With DFT (PBEsol), we obtain for rhombohedral Cd₄ZnTe₅ (R3m, no. 160) a volume of 32.9 Å³/atom.
Calculations on trigonal SiSn (P3̄m1, no. 164) with revPBE yield a volume of 28.1 Å³/atom.
With PET-OMAD-S (machine-learned potential), we obtain for cubic Ba₂ZrTiO₆ (Fm3̄m, no. 225) (under uniaxial strain of +3% in the [001] direction) a volume of 13.8 Å³/atom.
With DFT-LDA, we obtain for P-aurous bromide (under uniaxial strain of +1% in the [100] direction) a volume of 25.0 Å³/atom. Experiment gives unstrained AuBr (P42/ncm) a volume of 28.02 Å³/atom (diffraction).
Calculations on tetragonal Ca₂CuFeO₄ (P4/mmm, no. 123) ((001) plane strained biaxially by +3.6%) with PBE+rVV10L yield a computed band gap of 0.00 eV.
With DFT (PBEsol), we obtain for CuPt-ordered In₂AsSb a lowest optical phonon at the zone centre (negative if imaginary) of 35.39 cm⁻¹.
With DFT (r2SCAN), we obtain for RbVWO6 (Ima2) a largest spin moment on one atom of 0.000 μB.
With DFT (PBE), we obtain for tetragonal lanthanum oxytelluride (La₂O₂Te) (I4/mmm, no. 139) ((001) plane strained biaxially by +1%) a strain normal to the (001) plane of -0.755 %.
With MACE-MPA-0+D3(BJ) (machine-learned potential), we obtain for monoclinic Y₂ScInN₄ (P2/m, no. 10) ((010) plane strained biaxially by -1.5%) a volume of 12.8 Å³/atom.
With PET-OMat-S (machine-learned potential), we obtain for cuprite red copper oxide (+1.5% equibiaxial strain in (001), other strain components zero) (remark: without LO-TO splitting) a top optical phonon of 591 cm-1. Experiment gives unstrained Cu2O (cuprite, Pn-3m) a highest zone-centre phonon of 605 cm⁻¹ (single crystal, infrared reflectance with Kramers-Kronig transformation).
Calculations on monoclinic MgCd₂ZnTe₄ (Cm, no. 8) with DFT (PBEsol) yield an energy of formation of -0.48 eV/atom.
With DFT-LDA, we obtain for trigonal MoSiC₂ (P3m1, no. 156) ((112̄0) plane strained biaxially by +1.5%) a density of states within about 0.4 eV of the Fermi level of 0.439 states/eV per atom.
With DFT (PBE), we obtain for WMoN2 (P3m1) (-2% biaxial strain in the (10-10) plane) a lattice constant c of 6.232 Å, a density of 10.85 g/cm³, a mean distance to the nearest neighbour of 1.972 Å, a shortest distance from Mo to its first shell of neighbours of 1.977 Å, a longest distance from Mo to its first shell of neighbours of 2.052 Å and a strain normal to the (10-10) plane of 3.148 %.
With DFT (PBE), we obtain for Fe5Co3Pt2 (P4/mmm) an energy of formation of -0.11 eV/atom.
Calculations on trigonal ScBN₂ (P3̄m1, no. 164) with rev-vdW-DF2 yield a volume of 9.9 Å³/atom.
With DFT-LDA, we obtain for monoclinic lithium tellurite (Li₂TeO₃) (Cc, no. 9) a lowest optical phonon at the zone centre (negative if imaginary) of 68.35 cm⁻¹, a mean electronic relative permittivity of 4.091 and a long-wavelength refractive index (mean over directions) of 2.023.
Calculations on a 2D form of stannous sulfide (SnS) (uniaxial strain of +0.8% parallel to the shortest primitive vector) with DFT (PBEsol) yield a lowest optical phonon at the zone centre (negative if imaginary) of 42.38 cm⁻¹.
With MACE-MPA-0 (machine-learned potential), we obtain for NdMn2Si2 (I4/mmm) (+0.75% uniaxial strain along [110]) an energy relative to the unstrained cell of 0.478 meV/atom and a uniaxial stress, positive in tension of 1.211 GPa.
With DFT (PBE), we obtain for monoclinic CrMnV₂O₈ (C2/m, no. 12) ((001) plane strained biaxially by -0.5%) a net moment of 0.58 μB/atom.
With DFT (PBEsol), we obtain for MnFe2Si (Fm-3m) (-2.4% uniaxial strain along [111]) a lattice constant a of 5.497 Å, a density of 7.792 g/cm³, a mean distance to the nearest neighbour of 2.329 Å, a shortest distance from Mn to its first shell of neighbours of 2.340 Å, a longest distance from Mn to its first shell of neighbours of 2.393 Å and a mean transverse strain of 0.543 %. In experiments on unstrained MnFe2Si (L2_1 full Heusler, Fm-3m), a = 5.664 Å (300 K, powder XRD).
With DFT (PBE), we obtain for hexagonal gallium monoarsenide (GaAs) (P6₃/mmc, no. 194) a bulk modulus of 64 GPa. In the lab, GaAs (cubic, F-43m) shows a bulk modulus of 75 GPa.
Calculations on orthorhombic Rb₂Se₅ (P2₁2₁2₁, no. 19) with DFT (PBE) yield an energy of formation of -0.60 eV/atom.
Calculations on WMoS3Se (P3m1) with HSE06@PBE yield a computed smallest direct gap of 1.388 eV.
With DFT (PBEsol), we obtain for a 2D form of Sc₂Se₂Te a lowest optical phonon at the zone centre (negative if imaginary) of 59.96 cm⁻¹.